Calculated properties

We ran r2SCAN on Mn$_{8}$Ge [I4/mmm, #139] (+1.6% (001) biaxial strain, out-of-plane dimension fixed) and found that its ⟨d$_{NN}$⟩ is 2.371 angstrom, its minimum distance from Mn to its nearest neighbors is 2.331 angstrom and its maximum first-shell Mn–neighbour separation r$_{max}$ is 2.700 angstrom.

We ran PET-MAD-S 1.6 (machine-learned potential) on Y$_{6}$As$_{2}$SbBi$_{3}$ [C2/m, #12] (under an applied pressure of 2 GPa) and found that its cell volume per atom is 27.9 A^3/atom.

We ran r2SCAN on BaCoNi$_{3}$O$_{8}$ [R-3m, #166] and found that its cell volume per atom is 13.1 A^3/atom.

We ran PBEsol on BaCo$_{2}$Ge$_{2}$ [I4/mmm, #139] and found that its average DOS within approximately ±0.2 eV of the Fermi level is 0.405 states/eV per atom.

We ran r2SCAN on As$_{2}$Te$_{3}$ (diarsenic tritelluride) [C2/m, #12] (remark: doubtful: it includes the strain energy of another functional's geometry) and found that its enthalpy of formation is 0.02 eV/atom. In experiments on As2Te3 (monoclinic, C2/m), the formation enthalpy is -37.7 kJ/mol (298.15 K).

We ran mBEEF on Y$_{2}$ZrO$_{3}$ [P-3m1, #164] and found that its enthalpy of formation is -2.77 eV/atom.

When TiFe3PtNi [Amm2] is calculated with LAK (remark: doubtful), the average DOS within approximately ±0.2 eV of the Fermi level is 0.602 states/eV per atom, the spin polarisation near the Fermi level is -57.80 % and the largest local spin magnetic moment μ$_{spin}$ is 2.868 μ_B.

When NiCu$_{6}$ [R-3, #148] is calculated with HSE06 (remark: without LO-TO splitting), the highest phonon wavenumber at q = 0 (without LO–TO splitting) is 229 1/cm.

We ran PBEsol on Mn3N2 [I4/mmm] (+3% uniaxial strain along [001], other dimensions held) (remark: not the ground state) and found that its average DOS within approximately ±0.2 eV of the Fermi level is 0.643 states/eV per atom, its spin polarisation near the Fermi level is -53.39 %, its largest local spin magnetic moment μ$_{spin}$ is 2.825 μ_B and its axial stress under uniaxial loading (tensile positive) is 12.81 GPa. In experiments on unstrained Mn3N2 (I4/mmm), the ordered moment is 3.4 μB (for Mn, 11 K, neutron powder diffraction).

When Y$_{4}$PtGa$_{3}$ [Imm2, #44] (under an applied pressure of 2 GPa) is calculated with HSE06, the average DOS within approximately ±0.2 eV of the Fermi level is 0.445 states/eV per atom.

When HfVS3Te [P3m1] (+1.5% biaxial strain in the (0001) plane) is calculated with LDA, the average DOS within approximately ±0.2 eV of the Fermi level is 0.465 states/eV per atom, the spin polarisation near the Fermi level is 75.63 % and the largest local spin magnetic moment μ$_{spin}$ is 1.150 μ_B.

We ran r2SCAN on Cu$_{6}$MgGe [Amm2, #38] and found that its enthalpy of formation is 0.00 eV/atom.

When Ba2LaRuO6 [R-3, No. 148] (+1.6% uniaxial strain along [1-100], other dimensions held) is calculated with r2SCAN, the largest local spin magnetic moment μ$_{spin}$ is 2.104 μ_B, the E(ε) − E(0) is 1.958 meV/atom and the axial stress under uniaxial loading (tensile positive) is 2.967 GPa. Measurements on unstrained Ba2LaRuO6 (P-1) find an ordered moment of 1.96 μB (powder, for Ru, neutron diffraction).

When Ta$_{3}$AgAu$_{2}$Zn$_{6}$ [Cmmm, #65] is calculated with LDA, the calculated energy gap is 0.00 eV.

We ran optB88-vdW on Pd$_{2}$Te [P6$_{3}$/mmc, #194] and found that its average DOS within approximately ±0.2 eV of the Fermi level is 0.600 states/eV per atom.

When CeNi [Cmcm, #63] (-0.5% [010] uniaxial strain) is calculated with r2SCAN, the average DOS within approximately ±0.2 eV of the Fermi level is 2.001 states/eV per atom and the mean Fermi velocity ⟨v$_{F}$⟩ is 1.666 10⁵ m/s.

We ran HSEsol on PbHgSSe [P3m1, #156] and found that its calculated minimum direct band gap is 1.293 eV and its directionally averaged hole effective mass (harmonic mean) is 0.522 m₀.

We ran LDA on Cs$_{2}$TiF$_{2}$Br$_{4}$ [C2/m, #12] and found that its enthalpy of formation is -2.38 eV/atom.

When C$_{8}$H$_{8}$ClNO$_{6}$ [P-1, #2] (under an applied pressure of 6 GPa) is calculated with LDA, the directionally averaged hole effective mass (harmonic mean) is 3.111 m₀.

When RuW3C2N2 [P3m1] is calculated with PET-OMat-S (machine-learned potential), the enthalpy of formation is 0.01 eV/atom.

When Au2InAlSSe3 [P1] is calculated with PBEsol, the enthalpy of formation is -0.42 eV/atom.

When Al$_{4}$InGaP$_{4}$As$_{2}$ [Cm, #8] (+3% [001] uniaxial strain) is calculated with MACE-MPA-0 (machine-learned potential), the E(ε) − E(0) is 6.428 meV/atom and the axial stress under uniaxial loading (tensile positive) is 3.042 GPa.

When NaCaP [F-43m, #216] is calculated with N12, the cell volume per atom is 24.6 A^3/atom.

We ran PBEsol on LuTaSe$_{4}$ [P2/c, #13] (+5.4% [001]/[010] shear strain) and found that its calculated minimum direct band gap is 0.759 eV.

We ran MACE-MPA-0 (machine-learned potential) on La$_{2}$Ru$_{3}$Pd$_{4}$ [Fmmm, #69] and found that its enthalpy of formation is -0.33 eV/atom.

We ran PBEsol on HgTa2O6 [P42/mnm] (-1.5% biaxial strain in the (001) plane) and found that its cell volume per atom is 12.5 A^3/atom.

When Pb$_{3}$Sb$_{2}$O$_{8}$ [C2/m, #12] is calculated with GLLB-SC, the electron effective mass is 0.48 m₀.

We ran r2SCAN on Al$_{3}$In$_{3}$N$_{3}$P$_{2}$As [P1, #1] and found that its calculated density is 4.792 g/cm³, its ⟨d$_{NN}$⟩ is 2.098 angstrom, its a-axis lattice constant is 6.379 angstrom, its b is 7.388 angstrom and its unit cell dimension c is 8.888 angstrom.

When Mn$_{3}$Fe$_{2}$Co$_{2}$ [R3m, #160] (+1% (0001) biaxial strain, out-of-plane dimension fixed) is calculated with BEEF-vdW, the average DOS within approximately ±0.2 eV of the Fermi level is 1.585 states/eV per atom.

When YAu$_{2}$Sn$_{2}$ [P4/nmm, #129] is calculated with WC, the average DOS within approximately ±0.2 eV of the Fermi level is 0.310 states/eV per atom.

When Co2Si [P63/mmc] is calculated with PBEsol, the enthalpy of formation is -0.47 eV/atom. As measured, Co2Si (Co2Si type, orthorhombic, Pnma) has a formation enthalpy of -27.6 kcal/mol.

When Hf$_{2}$VIn [P4/mmm, #123] is calculated with r2SCAN (remark: doubtful: two programs disagree under PBEsol), the imaginary refractive index (589 nm) is 2.401.